First-principles data

Q: What does HSE12 give for BeHg3Te4 (I-42m, #121)?
A: The calculated band-gap energy is 1.04 eV.

Task: estimate the HSE06 result for ordered BeTe0.5Se0.5 (Cmmm, #65).
Answer: calculated band-gap energy 3.13 eV

As measured, AgAlO2 (R-3m) has a band gap of 3.2 eV (3-layer polytype, powder, diffuse reflectance).
Task: estimate the r2SCAN0 result for delafossite AgAlO2 (R-3m).
Answer: calculated band-gap energy 3.87 eV

Task: estimate the SCAN+rVV10 result for VPt2Al (Fm-3m, #225).
Answer: calculated band-gap energy 0.00 eV

Q: What does DD-r2SCANH give for LaAlSeS (Pm, #6)?
A: The calculated band-gap energy is 0.86 eV.

Task: estimate the MN15-L result for chalcopyrite BeSiAs2 (I-42d).
Answer: calculated band-gap energy 1.42 eV

Q: What does HSE06 give for Mg2Zn2S3Te (P3m1, #156) (under 2 GPa)?
A: The calculated band-gap energy is 1.15 eV.

Experiment gives YGa2 (P6/mmm) a band gap of 0 eV (C32, a metal, no gap).
Q: What does HSE06 give for YGa2 (P6/mmm, #191)?
A: The calculated band-gap energy is 0.00 eV.

Task: estimate the PBEsol result for TaCu3 (Fm-3m).
Answer: calculated band-gap energy 0.00 eV

Q: What does rVV10 give for Al2Si2TeS (P2/m)?
A: The calculated band-gap energy is 0.98 eV.

Q: What does HSE06 give for Ag2Cu (I4/mmm)?
A: The calculated band-gap energy is 0.00 eV.

Q: What does HSE06 give for RuIr3 (P4/mmm, #123) (lattice parameters set to FeIr3 values)?
A: The calculated band-gap energy is 0.00 eV.

Task: estimate the LDA result for Hg2GePbBi4 (I-4, #82).
Answer: calculated band-gap energy 0.00 eV

Q: What does HSE06 give for RhPt2Cu (Pmmm, #47)?
A: The calculated band-gap energy is 0.00 eV.

Q: What does HSE12s give for ScPt2Zn (I4/mmm, #139)?
A: The calculated band-gap energy is 0.00 eV.

Task: estimate the HSE06 result for YScCuAg (P4mm, #99) (lattice parameters set to YScAuAg values).
Answer: calculated band-gap energy 0.00 eV

Task: estimate the PBE0 result for Cd2HgS2Te (P3m1, #156).
Answer: calculated band-gap energy 0.89 eV

Q: What does HSE06 give for Ti2ZrVGe2 (P-4m2) (-1% biaxial strain in the (001) plane)?
A: The calculated band-gap energy is 0.00 eV.

Task: estimate the SOGGA11-X result for CdAlAsS (R3m, #160).
Answer: calculated band-gap energy 3.88 eV

Q: What does HISS give for SrTiF6 (R-3m, #166) (-2.25% biaxial strain parallel to (0001))?
A: The calculated band-gap energy is 7.52 eV.

Q: What does DSH give for Li2InO2F (P-3m1)?
A: The calculated band-gap energy is 6.22 eV.

Task: estimate the TASK result for SnSi11 (P-4m2) (on the lattice of GeSi11).
Answer: calculated band-gap energy 0.55 eV

Task: estimate the r2SCAN+D3(BJ) result for BiTeF (P63mc, #186).
Answer: calculated band-gap energy 1.27 eV

Q: What does HSE06 give for CuSbS (Pmn21, #31)?
A: The calculated band-gap energy is 0.00 eV.

Q: What does MS-B86bl give for Ti2Pt2NiCuAl2 (P-4m2, #115) (under 10 GPa)?
A: The calculated band-gap energy is 0.00 eV.

Task: estimate the HSE06 result for La2CuSi (Amm2).
Answer: calculated band-gap energy 0.00 eV

When KYS2 (R-3m) is measured, the band gap is 4.01 eV (doped, band edge in photoluminescence excitation).
Q: What does LDA give for KYS2 (P-3m1, #164) (lattice parameters set to KBiS2 values)?
A: The calculated band-gap energy is 2.29 eV.

Q: What does WC give for PtPdNi4 (F-43m, #216)?
A: The calculated band-gap energy is 0.00 eV.

Q: What does r2SCAN give for Zr3RuZn2 (P4/mmm)?
A: The calculated band-gap energy is 0.00 eV.

Task: estimate the HISS result for Sr4ZrPb3O12 (P-1, #2) (+1.6% (010) biaxial strain, out-of-plane dimension fixed).
Answer: calculated band-gap energy 2.50 eV

Task: estimate the r2SCAN result for Co6ZnGaSn4 (P6/mmm) (on the lattice of Co6ZnGaGe4).
Answer: calculated band-gap energy 0.00 eV

Task: estimate the SCAN result for Ca2Pd4SiGeAs2 (Amm2, #38).
Answer: calculated band-gap energy 0.00 eV